Calculated properties

Crystal	Space group	Case	observed	Method	Remark	Volume [Å³ per atom]
As₂Fe₃O₈	P-1, #2	-	-	PBEsol	-	12.3
PbHfO₃ (lead hafnate)	I4/m, #87	at 5 GPa	PbHfO3 (Pbam) at ambient pressure: volume = 14.12 Å³/atom (diffraction)	PET-MAD-S 1.6 (machine-learned potential)	-	15.3
Ge₄STe₃	R3m, #160	-	-	MACE-MPA-0 (machine-learned potential)	-	26.7
BLiSe₂	I-42d, #122	-	-	SevenNet-l3i5 (machine-learned potential)	-	18.2
AlCTi₂ MAX phase	P6₃/mmc, #194	-	-	OFR2	-	13.7
AgCs₃H₄	Imm2, #44	-	-	PBEsol	-	24.1
HgS₂Zn	P3m1, #156	at 2 GPa	-	SevenNet-l3i5 (machine-learned potential)	-	22.8
C₁₆H₄F₆P₂Se₂	P-1, #2	at 6 GPa	-	r²SCAN+D3(BJ)	doubtful: the cell isn't fully relaxed	10.3
Ti4Ge2SnPb	P2/m	-	-	PBEsol	-	19.0
RuSbZr	P31m, #157	-	-	AM05	-	18.5
BaNiO₃ (barium nickelate)	P6₃mc, #186	+0.75% biaxial strain in the (0001) plane	unstrained BaNiO3 (P63mc): volume = 13.20 Å³/atom (diffraction)	PBEsol	-	13.2
Ag₈Ta	I4/mmm, #139	at 8 GPa	-	EAM (force field)	-	16.5
chalcopyrite-type ZGP	-	+2% uniaxial strain along [110]	unstrained ZnGeP2 (I-42d): volume = 20.05 Å³/atom (diffraction)	PET-OMAD-S (machine-learned potential)	-	19.9
Cu2ZnSnSSe3	P1	-1.5% uniaxial strain along [001]	-	PBEsol	-	21.7
CrMoN₄Ru₂	P-6m2, #187	-	-	SevenNet-l3i5 (machine-learned potential)	-	9.7
O₄₉Zr₂₇	P3m1, #156	+1.6% biaxial strain in the (11-20) plane	-	PBEsol	-	11.6
Ag₂SSe₃SiZn	Cm, #8	+1.2% biaxial strain in the (001) plane	-	PET-OMAD-S (machine-learned potential)	-	22.9
Ca₅Pt₄	C2/m, #12	+2.25% biaxial strain in the (001) plane	-	SevenNet-0 (machine-learned potential)	-	24.7
Zr2WGe2	P4/mbm	-	-	vdW-DF3-opt1	-	17.5
rutile lead(IV) oxide	-	+0.5% biaxial strain in the (110) plane	unstrained PbO2 (P42/mnm): volume = 13.88 Å³/atom (diffraction)	r²SCAN	-	14.3
Au₃Ir	Pm-3m, #221	-	-	PET-OMat-S (machine-learned potential)	-	16.9
Ag₄GaIn	Cmcm, #63	-	-	HSE12s	-	18.5
HI₂Lu	P6₃/mmc, #194	+0.8% uniaxial strain along [11-20]	-	r²SCAN+D3(BJ)	-	25.6
C8H9NO	P-1	-	volume = 9.31 Å³/atom (153 K, diffraction)	rVV10	-	8.9
InRh₃Zn₂	P4/mmm, #123	-	-	HSE06	-	14.4
HoKSe₂	R-3m, #166	-	-	r²SCAN	-	28.8
Cu₂EuSi₂	I4/mmm, #139	at 16 GPa	-	PET-OMat-S (machine-learned potential)	-	14.6
Al₂SSn	I-42d, #122	-	-	WC	-	25.0
ZrSnPtS6	P3m1	+0.5% biaxial strain in the (0001) plane	-	HSE06+D3	-	21.8
Fe₅GaIn₂	P4/mmm, #123	at 10 GPa	-	SevenNet-0 (machine-learned potential)	doubtful: it relaxed to a cell whose proportions differ from the given one's by over 8%	13.2
GeO₂ (germanium oxide)	Pnma, #62	-	GeO2 (P42/mnm): volume = 9.21 Å³/atom (diffraction)	SevenNet-l3i5 (machine-learned potential)	-	10.6
Al₂NPZr₆	C2/m, #12	-	-	HSE06	-	18.9